DFT results

When RuAs2 (Pnnm) is measured, the volume is 16.61 Å³/atom (diffraction). marcasite-type RuAs2 (space group #58) was studied in PBEsol, where its cell volume per atom equals 16.6 Å^3/atom.